Task: estimate the PET-OMAD-S+D3(BJ) (machine-learned potential) result for ordered Sc0.5In0.5N (space group R-3m) ((0001)-plane biaxial strain: -0.5%).
Answer: volume 11.5 Å³ per atom

Q: What does PBEsol give for TaSiC2 (space group P3m1)?
A: The volume is 12.1 Å³ per atom.

Task: estimate the rSCAN result for dibarium silicide (space group Fm-3m) ((001)-plane biaxial strain: -1.5%).
Answer: volume 42.1 Å³ per atom

Q: What does bond-order (force field) give for ordered CdSe0.75Te0.25 (space group P3m1) ((0001)-plane biaxial strain: -1.2%)?
A: The volume is 28.6 Å³ per atom.

In the lab, PtTe2 (P-3m1) shows a volume of 24.43 Å³/atom (diffraction).
Task: estimate the LDA result for platinum ditelluride (space group P-3m1).
Answer: volume 23.5 Å³ per atom

Task: estimate the MACE-MPA-0 (machine-learned potential) result for barium aluminum tantalate (space group P4/mmm).
Answer: volume 13.4 Å³ per atom

Q: What does GFN1-xTB (tight binding) give for Ga2Al2NP3 (space group Pm)?
A: The volume is 19.3 Å³ per atom.

Task: estimate the TPSS result for AlGaO3 (space group R3m) ((0001)-plane biaxial strain: +1%).
Answer: volume 10.0 Å³ per atom